DFT results

r2SCAN predicts that spinel Y2CdS4 in #227 has a mean electron effective mass of 0.28 m_e.
r2SCAN+rVV10 gives Cl1 F1 Hg2 I2 in #8 a formation energy of -0.73 eV/atom.
r2SCAN+rVV10 predicts that Au1 K2 Sb1 in #63 has a computed Kane energy of the transition across the least direct gap of 0.38 eV.
r2SCAN predicts that O3 Pb1 Pt1 in #227 has a formation energy of -0.83 eV/atom.
PET-OMAD, harmonic, on a structure that the potential relaxed and DFT didn't gives Al2 Cu1 Ir3 Zn2 in #123 (element: Cu) a lowest optical phonon at Γ (negative if imaginary) by a learned potential of 72 cm⁻¹, a highest phonon at Γ without the LO shift by a learned potential of 402 cm⁻¹, a lowest phonon among the waves that double the cell (negative if imaginary) by a learned potential of 38 cm⁻¹, a most imaginary phonon (negative, or 0 if there is none) by a learned potential of 0 cm⁻¹, a top of the phonon spectrum by a learned potential of 402 cm⁻¹ and a mean phonon frequency by a learned potential of 190 cm⁻¹.
G0W0@r2SCAN (with r2SCAN's spin-orbit coupling added) gives Ba1 O3 Sb1 in #225 a computed least direct gap by G0W0 with spin-orbit coupling of 3.01 eV and a computed excess of the least direct gap over the band gap by G0W0 with spin-orbit coupling of 1.32 eV.
r2SCAN gives Cs2 Se2 Te1 in #71 a density of 4.86 g/cm³, an energy above competing phases of 34 meV/atom and a cohesive energy of 2.73 eV/atom.
r2SCAN gives Ba4 Bi1 Ga3 Na1 Zn2 in #187 a net magnetic moment of 0.00 μB/atom.
r2SCAN+rVV10 predicts that Cu1 F1 Se1 Sr1 in #129 has a computed Kane energy of the transition across the least direct gap of 2.10 eV.
r2SCAN gives Sn1 Zr3 in #139 a formation energy of -0.39 eV/atom.
r2SCAN, of the electrons alone predicts that B1 C1 N1 in #156 has a refractive index of 2.228 and a birefringence of 0.037.
r2SCAN+rVV10 gives Rb6CdBr8F32 in P422 an energy above competing phases of 19 meV/atom.
r2SCAN gives La2C2I in Pnma a formation energy of -0.91 eV/atom.
r2SCAN+rVV10 predicts that Cs2NaYCl6 in Fm-3m has a highest vibration at Γ, without the longitudinal shift of 295 cm⁻¹, a strongest Raman line between 120 and 400 cm⁻¹ of 125 cm⁻¹, a scattering efficiency of the strongest Raman line between 120 and 400 cm⁻¹ of 91.1 10⁻⁹ per cm and steradian, a scattering efficiency of all the Raman lines between 120 and 400 cm⁻¹, longitudinal ones aside of 119.1 10⁻⁹ per cm and steradian and a share of the strongest Raman line between 120 and 400 cm⁻¹ in the spectrum's area of 76 %. In the lab, Cs2NaYCl6 (Fm-3m) shows a highest zone-centre phonon of 285 cm⁻¹ (Raman spectroscopy).
DD-r2SCANH with spin-orbit coupling predicts that CdZn(SCN)4 (zinc cadmium thiocyanate) in #5 has an excess of the least direct gap over the band gap by DD-r2SCANH of 0.00 eV.
r2SCAN, for the best-conducting or the mean polarisation predicts that Ca1 Si1 Zn1 in #194 (remark: above a zero of ε1 at 0.44 eV that is too damped to count) has an energy of the lowest plasmon for the best-conducting or the mean polarisation of 13.71 eV.